First-principles data

With r2SCAN+rVV10, we obtain for Ba1 Hf1 O7 Ti2 (Imma, #74) (at 4 GPa) an average volume per atom of 12.0 A^3/atom. Calculations on Ni1 Pd1 (C2/m, #12) with PET-OMat-S (machine-learned potential) yield an average volume per atom of 13.2 A^3/atom. With Vashishta (force field), we obtain for zinc-blende InP (F-43m) (+3.6% shear strain between [110] and [001]) a strain-induced change in total energy of 3.779 meV atom⁻¹ and a shear stress τ of 1.328 GPa. With PBE, we obtain for La1 O6 Rb1 Zr2 (P4/mmm, #123) a crystal density of 5.751 g/cm³, an average nearest-neighbor distance of 2.248 angstrom, a unit-cell edge length a of 4.161 angstrom, a lattice parameter c of 8.383 angstrom and a mean distance between the zirconium site and the 6 closest atoms of 2.100 angstrom. With WC, we obtain for willemite-II silicon nitride (at 16 GPa) a lowest ω_opt(Γ) (< 0 if imaginary) of 265.0 cm^-1. Calculations on wurtzite boron phosphide with rev-vdW-DF2 yield an orientationally averaged effective hole mass (harmonic average) of 0.370 mₑ, a Voigt–Reuss–Hill shear modulus of 163.2 GPa, a Hill-averaged Young's modulus of 366.4 GPa, an elastic stiffness constant C11 of 403.3 GPa and an elastic stiffness constant C12 of 56.65 GPa. In experiments on BP (F-43m), the shear modulus is 157 GPa (polycrystal, derived from nanoindentation modulus and X-ray bulk modulus) and the Young's modulus is 324 GPa. With PBEsol, we obtain for C2 W1 Zr1 (P-6m2, #187) (-2% biaxial strain in the (0001) plane) an average volume per atom of 11.1 A^3/atom. Calculations on Ag2 Al5 Ir1 Ru1 (Pmm2, #25) with PET-OMat-S (machine-learned potential) yield an average volume per atom of 18.6 A^3/atom. With r2SCAN, we obtain for GaAl4P5 (Imm2) (+1% uniaxial strain along [010], other dimensions held) an average nearest-neighbor distance of 2.374 angstrom, a min. Ga–1NN distance of 2.374 angstrom and a longest center-to-vertex distance in the Ga coordination polyhedron of 2.380 angstrom. With MACE-MPA-0 (machine-learned potential), we obtain for copper(I) vanadate (Cu3VO4) (I-42m, #121) (+2% uniaxial strain along [100]) a strain-induced change in total energy of 0.873 meV atom⁻¹ and an applied uniaxial stress (σ > 0 for tension) of 1.157 GPa. Calculations on Au3 Rb1 Se2 (P-3m1, #164) (+2.4% biaxial strain in the (0001) plane) with PBEsol yield an orientationally averaged effective hole mass (harmonic average) of 0.409 mₑ, a strain-induced change in total energy of 2.169 meV atom⁻¹ and a direction-averaged in-plane stress σ_ip (positive for tension) of 0.508 GPa. With r2SCAN, we obtain for Al2 Co8 Nb1 W1 (P3m1, #156) an average DOS within approximately ±0.4 eV of the Fermi level of 0.976 states/eV per atom, a near-E_F spin polarization of -37.89 % and a maximum local spin moment of 1.529 Bohr magnetons. With PBE, we obtain for C2 Cr1 Ni2 Ti1 (P-62m, #189) a ΔE_f of 0.02 eV/atom. With PBEsol, we obtain for ordered ZnS0.5Se0.5 (Pmn2_1, #31) an average volume per atom of 20.7 A^3/atom. Calculations on a 2D sheet of molybdenum disulfide (MoS2) with PBE (remark: without LO-TO splitting) yield a highest optical phonon frequency at Γ of 457 cm^-1. Calculations on Hg1 S4 Si1 Zn1 (I-4, #82) (on the lattice of HgZnSiSe4) with PET-OMAD-S (machine-learned potential) yield an elastic stiffness constant C44 of 26.59 GPa. Calculations on CaBe2Ge2-type SrPd2Sb2 with r2SCAN yield a crystal density of 7.697 g/cm³, an average nearest-neighbor distance of 2.838 angstrom, a unit-cell edge length a of 4.677 angstrom, a lattice parameter c of 10.73 angstrom and a mean distance between the strontium site and the 18 closest atoms of 3.615 angstrom. Experiment gives it a = 4.653, c = 10.629 Å (CaBe2Ge2 type, polycrystal, 298 K, 1.4 K superconducting phase (LSP), powder XRD). Calculations on C1 Mo1 N4 Ti4 (Imm2, #44) with PBEsol (remark: doubtful: it includes the strain energy of another functional's geometry) yield a ΔE_f of -1.45 eV/atom. With HSE06, we obtain for ZrTiO4 (Cmmm) (-2.4% biaxial strain in the (100) plane) a calculated E_g (direct) of 3.906 eV. When unstrained ZrTiO4 (alloy, Pbcn) is measured, the band gap is 3.65 eV (diffuse reflectance at room temperature). With LDA, we obtain for a sheet of HfSSe (-0.5% biaxial strain in its plane) an electron affinity (EA) of 5.28 eV. Calculations on Rb2FCl (P4/mmm) with HSE06 yield a calculated E_g (direct) of 6.667 eV. With HSE06@PBE, we obtain for a 2D sheet of platinum disulfide (PtS2) a calculated band-gap energy of 2.62 eV. Calculations on a 2D sheet of ordered Ti0.5Zr0.5BiBr with PBEsol (remark: doubtful) yield an average DOS within approximately ±0.2 eV of the Fermi level of 0.545 states/eV per atom. With PBEsol, we obtain for ordered Hf0.5Zr0.5Se2 (P-4m2, #115) (at 3 GPa) a lowest ω_opt(Γ) (< 0 if imaginary) of -38.61 cm^-1.